cotunnite-type lead dibromide in Pnma | HSE06+D3 | theoretical band gap Eg: 4.1 eV [measured: optical gap 3.93 eV (8 K, two-photon excitation spectroscopy)]
TlCu2I3 in Cmcm | DFT-HSE06 | theoretical direct gap Eg^dir: 2.88 eV
CaSO4 (calcium sulphate) in I41/amd | DFT-r2SCAN (remark: without LO-TO splitting) | ω_max(Γ): 1148 cm^-1 [measured: CaSO4 (Cmcm): highest zone-centre phonon 1160 cm⁻¹ (Raman)]
Ra2RhH4 in I4/mmm | DFT-r2SCAN | phonon-limited resistivity at 300 K along the most conductive direction (r2SCAN): 13.83 μΩ-cm | ratio of the largest to the smallest principal resistivity calculated with r2SCAN: 6.34 | ρph(77 K) from Ziman's formula with r2SCAN: 3.80 μΩ-cm | temperature coefficient of resistivity (TCR) due to electron-phonon scattering at 300 K, calculated with r2SCAN: 0.393 % per K | Drude momentum relaxation time at T = 300 K calculated with r²SCAN: 23.8 fs | intraband plasma energy at the r2SCAN level: 3.27 eV
RbBe2Sb2 in I4/mmm | r2SCAN+rVV10 | ΔEf: -0.2 eV atom⁻¹
CaCd2P2 in P-3m1 | DFT-r2SCAN | electron DOS mass: 0.18 m_e | lightest principal electron mass: 0.15 m_e | electron effective mass in the heaviest direction: 0.39 m_e | interband spacing to the next-higher band at the electron band edge: 0.14 eV | density of states effective mass of holes mdh: 0.92 m_e | smallest principal effective mass of holes: 0.45 m_e
Hf5AlPb2 in I4/mcm | r2SCAN+rVV10 | degree of current spin polarization (negative when minority-spin dominated): 0.0 % | root mean square Fermi velocity: 2.44 10⁵ m/s | minimum plasma frequency over all directions: 1.86 eV | ρ0λ: 23.5 10⁻¹⁶ Ω m² | (ρλ)_min (best transport axis): 14.7 10⁻¹⁶ Ω m² | highest ρλ among the transport axes: 33.6 10⁻¹⁶ Ω m²
Fe3Pd in Fm-3m | DFT-PBE | ΔEf: 0.1 eV atom⁻¹
vacancy-ordered double perovskite cesium hexachlorohafnate, temperature: 300 | Boltzmann equation in PET-MAD, on a structure that the potential relaxed and DFT didn't | average phonon linewidth as a percentage of frequency at 300 K from a BTE calculation with a machine learning potential (MLP): 11.3 %
Rb3NaV2O7 in C2/m | DFT-HSE06 | theoretical direct gap Eg^dir: 5.16 eV
infinite-layer SrCuO2 in P4/mmm | derived from r2SCAN and from harmonic phonons (PBEsol) | volumetric heat capacity at 298 K (PBEsol, harmonic approximation): 2.73 MJ/(m³·K)
NbO2 (niobium dioxide) in I41/amd | DFT-r2SCAN | theoretical band gap Eg: 0.0 eV [measured: NbO2 (I41/a): band gap 0.88 eV]
Cs3Rb(TeO3)2 in P321 | r2SCAN+rVV10 | cell volume per atom: 25 Å³ per atom
Nd2Ti2O7 (neodymium dititanate) in P21/c | DFT-r2SCAN | clamped-ion dielectric permittivity ε(∞): 5.18 | minimum optical phonon frequency at q = 0: -9 cm^-1 | max. Gamma-point phonon frequency (incl. LO/TO splitting): 806 cm^-1
Zr3PbH in Pm-3m | DFT-r2SCAN | cell volume per atom: 18 Å³ per atom
RbScTe2 in R-3m | DFT-HSE06 | theoretical band gap Eg: 1.6 eV
Pt3O6(NO2)(NO3) in P312 | r2SCAN+D4 | net magnetization: 0.0 μ_B/atom
BaIn2Se4 in Pnma | r2SCAN+rVV10 | cell volume per atom: 27 Å³ per atom
SnIBr (tin(II) bromide iodide) in Imma | r2SCAN+rVV10 | cell volume per atom: 38 Å³ per atom
LaGaGeI in P-3m1 | r2SCAN+D4 | density: 5.69 g/cm^3 | formation energy with respect to competing phases: 73 meV/atom
MgIr6 in R-3 | r2SCAN, from the optical spectrum | free-carrier plasma frequency ωp: 3.93 eV
SrSnP in P4/nmm | DFT-r2SCAN | root mean square Fermi velocity: 8.14 10⁵ m/s | difference between the maximum and minimum plasma frequencies (r2SCAN): 3.04 eV
Mg2PdZn in Fm-3m | DFT-r2SCAN | cell volume per atom: 16 Å³ per atom
zinc-blende boron phosphide | r2SCAN+rVV10 | net magnetization: 0.0 μ_B/atom